First-principles data

HgCdTe₂ (112̄0) surface [P3m1], 9.2 Å thick
functional: HSE03
theoretical band gap: 1.68 eV

Au3Cu2 [C2/m], (001) surface, 13.4 Å film
functional: BEEF-vdW
theoretical band gap: 0.00 eV

Fe2NiPt4In [Fmmm]
functional: PBEsol+DMFT
theoretical band gap: 0.00 eV

SnIn₂CdAs₂P₂ [Fmm2]
functional: hybrid DFT (HSE06)
theoretical band gap: 0.79 eV

SnZn₂SiN₄ (010) surface [Pmn2₁], 11.2 Å thick
functional: hybrid DFT (HSE06)
theoretical band gap: 2.50 eV

lanthanum vanadate (001) surface [I4₁/a], 11.9 Å thick
functional: HISS
theoretical band gap: 5.35 eV
experiment: bulk LaVO4 (monoclinic monazite, P21/c): band gap 3.5 eV (powder)

Na2ThF6 [P-31m], (11-20) surface, 8.4 Å film
functional: hybrid DFT (HSE06)
theoretical band gap: 7.27 eV

SiAsS [P1̄], nanosheet, 4-layer slab
functional: HSE03
remark: doubtful: the cell may not be fully relaxed
theoretical band gap: 1.82 eV

In₄NP₃, (112̄0) slab, ca. 10 Å thick, outermost phosphorus exchanged for antimony
functional: DFT-LDA
theoretical band gap: 0.50 eV

PtAg5 [P4/mmm], (110) surface, 4.0 Å film
functional: DFT (r2SCAN)
theoretical band gap: 0.00 eV

SrIn2Bi, (100) film, about 10 Å thick (on the ordered crystal's own axes), with Tl for the outermost In
functional: HISS+SOC
theoretical band gap: 0.00 eV

Ca₂O₂Cl₃ (010) surface [C2/m], 4.0 Å thick
functional: hybrid DFT (HSE06)
theoretical band gap: 0.00 eV

Zr3O2 [R-3c], (10-11) surface, 6.9 Å film
functional: DFT (r2SCAN)
theoretical band gap: 0.00 eV

ZnMgCdO₃ [Cmc2₁]
functional: GW (G₀W₀@r²SCAN)
theoretical band gap: 2.39 eV

Ga₂Zn₂Ca₂Sr [R3̄m]
functional: hybrid DFT (HSE06)
theoretical band gap: 0.00 eV

MoTi₂Ge₂ (100) surface [P4/mbm], 13.2 Å thick
functional: DFT (PBEsol)
theoretical band gap: 0.00 eV

Al₂Ni [Immm]
functional: hybrid DFT (HSE06)
theoretical band gap: 0.00 eV

zinc telluride (110) surface, 12.8 Å thick
functional: DFT-LDA
theoretical band gap: 1.79 eV
experiment: bulk ZnTe (F-43m): band gap 2.2 eV (approximate)

Pb₄MgS₂Se₃ (112̄0) surface [R3m], 4.2 Å thick
functional: DFT-LDA
remark: doubtful: the cells may differ in a second way, such as a distortion that only some of them made, so their differences needn't come from the stated change
theoretical band gap: 1.88 eV

NiWO4 [P2/c], (010) surface, 16.9 Å film
functional: DFT (PBEsol)
remark: not the ground state
theoretical band gap: 0.42 eV
experiment: bulk NiWO4 (wolframite, P2/c): band gap 2.97 eV

Ca₅SrSe₆ (010) surface [C2/m], 6.3 Å thick
functional: hybrid DFT (HSE06)
theoretical band gap: 1.87 eV

lanthanum niobate (010) surface [Cmc2₁], 14.6 Å thick
functional: HSEsol
theoretical band gap: 4.42 eV
experiment: LaNbO4 (C2/c): optical gap 4.35 eV (from a fit that allows for excitons, at an unstated temperature, by diffuse reflectance, on a powder)

PtNaKAs₂ [Cmcm]
functional: WC
theoretical band gap: 0.30 eV

CdZnTe2 [P3m1]
functional: hybrid DFT (HSE06)
theoretical band gap: 1.62 eV